r²SCAN+rVV10 predicts that orthorhombic Ir$_2$Zr (space group Cmmm, orthorhombic) has a calculated band gap of 0.0 eV. In the lab, Ir2Zr (Fd-3m) shows a band gap of 0 eV (a metal, no gap).
HSE06 predicts that orthorhombic Rh$_2$SnTi (space group Fmmm, orthorhombic) has a calculated band gap of 0.0 eV.
HSE12s predicts that orthorhombic AsCu$_3$S$_4$ (space group Pmn2$_1$, orthorhombic) (+1% biaxial strain in the (100) plane) has a calculated band gap of 1.7 eV. In experiments on unstrained AsCu3S4 (Pmn21), the band gap is 1.24 eV.
CAM-B3LYP predicts that monoclinic BrClH$_2$Na$_4$O$_2$ (space group Pm, monoclinic) (-3% uniaxial strain along [010]) has a calculated band gap of 7.5 eV.
HSE06 gives trigonal As$_2$In$_6$N$_3$P (space group P31m, trigonal) a calculated band gap of 0.0 eV.
r2SCAN gives Cd2Si2AsP3 (space group C2) a calculated band gap of 1.5 eV.
PBEsol gives monoclinic Se$_5$SiSr$_2$ (space group Cm, monoclinic) a calculated band gap of 0.7 eV.
r²SCAN+D3(BJ)-ATM gives rhombohedral vanadium diselenide (space group R3m, rhombohedral) a calculated band gap of 0.3 eV.
HSE06 predicts that TiMoSiGe (space group Pmm2) has a calculated band gap of 0.0 eV.
HSE06 gives monoclinic O$_3$SnTi (space group P2$_1$/m, monoclinic) (on the lattice of PbTiO3) a calculated band gap of 3.2 eV. As measured, unstrained O3SnTi (R-3) has a band gap of 1.82 eV (powder, diffuse reflectance).
GW (G0W0@r²SCAN) gives orthorhombic phosphorus pentaselenide (space group Fdd2, orthorhombic) a calculated band gap of 2.5 eV.
HSE12s gives MoPt2-type Ni$_2$V (+1.6% biaxial strain in the (010) plane) a calculated band gap of 0.0 eV.
HSE06 gives In2Ga4AsP3Sb2 (space group C2) a calculated band gap of 0.7 eV.
rVV10 predicts that Ca3PbTe2Br4 (space group Pm) has a calculated band gap of 2.4 eV.
HSE06 predicts that tetragonal AuTa$_4$ (space group I4/m, tetragonal) (+2% biaxial strain in the (110) plane) has a calculated band gap of 0.0 eV.
LDA predicts that cubic Rb2KRhF6 (space group #225) has a calculated band gap of 2.2 eV.